PET-OMat-S (machine-learned potential) predicts that MnFe2Pt2Co7 [Pmm2] has a K_0 of 152 GPa.

PET-OMAD-S (machine-learned potential) predicts that rock-salt strontium monoselenide [Fm-3m] has a K_0 of 40 GPa. When SrSe (Fm-3m) is measured, the bulk modulus is 45.2 GPa (powder).

PET-OMat-S (machine-learned potential) predicts that Al3Ga2PAs4 [R3m] has a K_0 of 67 GPa.

PET-MAD-S 1.6 (machine-learned potential) gives ScY6Li [P-6m2] a K_0 of 33 GPa.

DFT (PBE) gives K2Pb2PSb [P3m1] a K_0 of 19 GPa.

PET-OMat-S (machine-learned potential) gives Sr4P3 [I-43d] a K_0 of 38 GPa.

DFT (PBEsol) predicts that B3AlN2P2 [P3m1] has a K_0 of 199 GPa.

DFT (PBEsol) predicts that ZrCd2 [Fd-3m] has a K_0 of 97 GPa.